{"compound": "monoclinic CaY2Cu4Ga2", "space_group": "C2/m", "method": "r2SCAN meta-GGA", "enthalpy of formation [eV per atom]": -0.4}
{"compound": "orthorhombic Ba2SrBiO5", "space_group": "Cmc2_1", "method": "r2SCAN meta-GGA", "volume [Å³ per atom]": 18}
{"compound": "rhombohedral La4Zn3In", "space_group": "R-3m", "method": "r2SCAN meta-GGA", "number of electrons in occupied 5s states per In atom": 1.2, "band center ε_5s − E_F of occupied In states [eV]": -5.31, "number of electrons in occupied 5p states per In atom": 2.2, "band center ε_5p − E_F of occupied In states [eV]": -1.35}
{"compound": "orthorhombic MoSe2Cl12", "space_group": "Fdd2", "method": "r2SCAN+U+rVV10", "⟨q_Bader⟩(Mo) [e]": 2.00, "⟨q_Bader⟩(Se) [e]": 1.33, "⟨q_Bader⟩(Cl) [e]": -0.39}
{"compound": "tetragonal ScZrFeRh", "space_group": "P4mm", "method": "r2SCAN meta-GGA", "relative change in magnetic moment per unit volumetric strain, (dM/M)/(dV/V)": 3.66, "inverse volume compressibility [GPa]": 137}
{"compound": "orthorhombic K3ScP2", "space_group": "Ibam", "method": "r2SCAN+rVV10", "electron m* (∥ a) [m_0]": 0.56, "conduction-band effective mass along b [m_0]": 0.71, "electron effective mass along [001] [m_0]": 0.74}
{"compound": "tetragonal Ca2Au4Ga3Al", "space_group": "P-4m2", "method": "r2SCAN meta-GGA", "Fermi-level DOS projected onto Ca 3d orbitals (per eV per Ca atom)": 0.39, "Fermi-level DOS projected onto Au 5d orbitals (per eV per Au atom)": 0.095, "Fermi-level DOS projected onto Ga 4s orbitals (per eV per Ga atom)": 0.045, "Fermi-level DOS projected onto Ga 4p orbitals (per eV per Ga atom)": 0.51, "Fermi-level DOS projected onto Al 3p orbitals (per eV per Al atom)": 0.43}
{"compound": "tetragonal LaCo2B2N", "space_group": "I4/mmm", "method": "r2SCAN meta-GGA", "number of electrons in occupied 2p states per B atom": 2.2, "band center ε_2p − E_F of occupied B states [eV]": -4.12, "number of electrons in occupied 2p states per N atom": 4.0, "band center ε_2p − E_F of occupied N states [eV]": -5.43}
{"compound": "rhombohedral Sc4Pd2ZnAl", "space_group": "R-3m", "method": "r2SCAN meta-GGA", "unscreened Drude plasma energy [eV]": 4.44, "smallest eigenvalue of the unscreened plasma frequency tensor [eV]": 4.25, "position of the lowest plasmon resonance [eV]": 13.04, "opaque-surface solar absorptance α_sol [%]": 45, "VLT (10 nm film) [%]": 45, "spectral width of the hyperbolic regime [eV]": 0.00}
{"compound": "hexagonal Hf3ZnC2", "space_group": "P6_3/mmc", "method": "r2SCAN meta-GGA", "⟨q_Bader⟩(Hf) [e]": 1.80, "⟨q_Bader⟩(Zn) [e]": -1.05, "⟨q_Bader⟩(C) [e]": -2.18}
{"compound": "rhombohedral CuAsS2", "space_group": "R-3", "method": "HSE06 hybrid DFT", "calculated band gap [eV]": 1.8}
{"compound": "rhombohedral Li2MgMnBr6", "space_group": "R3", "method": "r2SCAN+U", "⟨q_Bader⟩(Li) [e]": 0.91, "⟨q_Bader⟩(Mg) [e]": 1.72, "⟨q_Bader⟩(Mn) [e]": 1.38, "⟨q_Bader⟩(Br) [e]": -0.82}
{"compound": "tetragonal MnAlSi", "space_group": "P4/nmm", "method": "r2SCAN meta-GGA", "elastic stiffness constant C11 [GPa]": 216, "elastic stiffness constant C12 [GPa]": 109, "elastic stiffness constant C13 [GPa]": 67.0, "elastic stiffness constant C33 [GPa]": 295, "elastic stiffness constant C44 [GPa]": 71.1, "elastic stiffness constant C66 [GPa]": 124}
{"compound": "monoclinic CoPd6Pt", "space_group": "C2/m", "method": "r2SCAN meta-GGA", "ρ_calc [g/cm3]": 12.7}
{"compound": "orthorhombic Y4SbS3", "space_group": "Cmmm", "method": "r2SCAN meta-GGA", "volume [Å³ per atom]": 23}
{"compound": "orthorhombic Na2MgTe2", "space_group": "Ibam", "method": "r2SCAN+rVV10", "number of electrons in occupied 5s states per Te atom": 1.8, "occupied Te 5s band center relative to the valence band maximum [eV]": -9.77, "number of electrons in occupied 5p states per Te atom": 5.3, "occupied Te 5p band center relative to the valence band maximum [eV]": -1.23}
{"compound": "tetragonal RbKHgO2", "space_group": "I4mm", "method": "r2SCAN shifted to the HSE06 gap", "static index of refraction (electronic only)": 1.79, "electronic dielectric constant": 3.20, "n(589 nm)": 1.84, "static electronic birefringence": 0.339, "refractive-index anisotropy at 589 nm": 0.389, "Abbe value": 22}
{"compound": "monoclinic SrInGa", "space_group": "C2/m", "method": "r2SCAN meta-GGA", "first-neighbor distance r(Ga–Ga) [Å]": 2.65, "In–Ga nearest-neighbor distance [Å]": 2.86, "Sr–Ga nearest-neighbor distance [Å]": 3.30}
{"compound": "EuFe2As2", "space_group": "I4/mmm", "method": "r2SCAN meta-GGA", "B_0 [GPa]": 62, "expt.": "bulk modulus = 39.3 GPa (tetragonal, powder, 300 K, high-pressure XRD)"}
{"compound": "monoclinic WMoNiP3", "space_group": "C2/m", "method": "r2SCAN meta-GGA", "elastic stiffness constant C46 [GPa]": -28.6}
{"compound": "SrCoN", "space_group": "P42/mmc", "method": "r2SCAN meta-GGA", "ρ_calc [g/cm3]": 5.26}
{"compound": "monoclinic La3FeAg", "space_group": "C2/m", "method": "r2SCAN meta-GGA", "elastic stiffness constant C46 [GPa]": -2.2}
{"compound": "orthorhombic LaY4Te6", "space_group": "Cmcm", "method": "r2SCAN+rVV10", "lanthanum electric field gradient (V_zz) [×10²¹ V/m²]": 11.7, "asymmetry parameter of the electric field gradient at La": 0.82, "magnitude of C_Q(La) [MHz]": 58.1, "position of the highest-frequency peak in the lanthanum NQR spectrum [MHz]": 11.6}
{"compound": "rhombohedral Bi6SnTe10", "space_group": "R-3m", "method": "r2SCAN+rVV10", "calculated band gap [eV]": 0.7}